Computed values

We ran r2SCAN meta-GGA on Hg3 Mg1 Ni1 Rh1 [C2/m, #12] and found that its volume is 20.0 Å³ per atom. We ran SCAN on Pd3Si [Pm-3m] and found that its volume is 14.0 Å³ per atom. We ran WC on Ba1 Ga2 Ge1 Mn1 [P4/mmm, #123] (+1.2% equibiaxial strain in (100)) and found that its density of states within about 0.2 eV of the Fermi level is 0.431 states/eV per atom, its energy relative to the unstrained cell is 3.947 meV/atom and its mean in-plane stress, positive in tension is 2.501 GPa. When Mg2 Se1 Te1 [P4/mmm, #123] is calculated with DFT (PBEsol), the bulk modulus is 56 GPa. When Ag1 In2 Pt1 [P4/mmm, #123] is calculated with r2SCAN meta-GGA (remark: doubtful), the mean Fermi velocity is 8.874 10⁵ m/s. We ran DFT (PBEsol) on Al3BP3Sb [P3m1] (at 2 GPa) and found that its volume is 19.4 Å³ per atom. When Al5 Bi4 In2 P3 [R3m, #160] is calculated with r2SCAN meta-GGA, the lowest optical phonon at the zone centre (negative if imaginary) is 18.21 cm⁻¹. In experiments on InP (zinc blende, F-43m), the highest zone-centre phonon is 302 cm⁻¹ (confocal micro-Raman). When WZ InP is calculated with DFT (PBEsol) (remark: without LO-TO splitting), the highest zone-center phonon is 327 cm⁻¹. When Au1 Pt3 [P4/mmm, #123] is calculated with r2SCAN meta-GGA, the volume is 15.8 Å³ per atom. When C1 Mo2 [P-3m1, #164] (+0.75% equibiaxial strain in (10-10)) is calculated with WC, the density of states within about 0.2 eV of the Fermi level is 0.488 states/eV per atom, the mean Fermi velocity is 6.230 10⁵ m/s, the energy relative to the unstrained cell is 2.496 meV/atom and the mean in-plane stress, positive in tension is 4.238 GPa. When F4 O2 Rb2 Te1 [I4/m, #87] is calculated with DFT (PBEsol), the elastic constant C33 is 24.47 GPa, the elastic constant C44 is 5.96 GPa, the Poisson's ratio (Hill average) is 0.292, the longitudinal speed of sound in a polycrystal is 2.317 km/s, the transverse speed of sound in a polycrystal is 1.255 km/s and the elastic Debye temperature is 155.2 K. We ran MACE-MPA-0 (machine-learned potential) on As1 B5 N2 P2 [Imm2, #44] (remark: doubtful: it relaxed to a cell whose proportions differ from the given one's by over 8%) and found that its lowest optical phonon at the zone centre (negative if imaginary) is 162.0 cm⁻¹. When Al3 As1 P2 [P3m1, #156] is calculated with DFT (PBEsol), the formation energy is -0.52 eV per atom. Experiment gives Ag1 Sc1 Sn1 (P-62m) a volume of 20.94 Å³/atom (293 K, diffraction). We ran AM05 on Ag1 Sc1 Sn1 [P-6m2, #187] and found that its volume is 20.4 Å³ per atom. We ran DFT (PBEsol) on Al3 Ga1 O4 [P1, #1] (uniaxial ε_[001] = +2.4%, ε_⊥ = 0) and found that its energy relative to the unstrained cell is 4.676 meV/atom and its uniaxial stress, positive in tension is 4.136 GPa. We ran r2SCAN meta-GGA on Hf2 O1 Ti2 [P4/mmm, #123] (+1% axial strain in the [110] direction) and found that its mean transverse strain is -0.207 %.